Simulation summary

We ran PBE0@PBE on Al12Sb3PAs8 (Cm) (under biaxial strain of +1% in the (001) plane) and found that its computed band-gap energy is 2.62 eV.

We ran PBE on hcp Ru (P63/mmc) and found that its volume is 13.7 Å³/atom. Experiment gives it a volume of 13.55 Å³/atom (diffraction).

When silver is calculated with PBE+SOC, the average DOS within approximately ±0.2 eV of the Fermi level is 0.268 states/eV per atom and the mean carrier speed at the Fermi energy is 14.22 10⁵ m/s.

When CdZnSe2 (P3m1) is calculated with PBEsol, the VRH shear modulus G is 19.27 GPa, the Hill Young's modulus EH is 51.88 GPa, the elastic stiffness constant C11 is 80.42 GPa, the elastic stiffness constant C12 is 43.73 GPa and the elastic stiffness constant C13 is 38.55 GPa.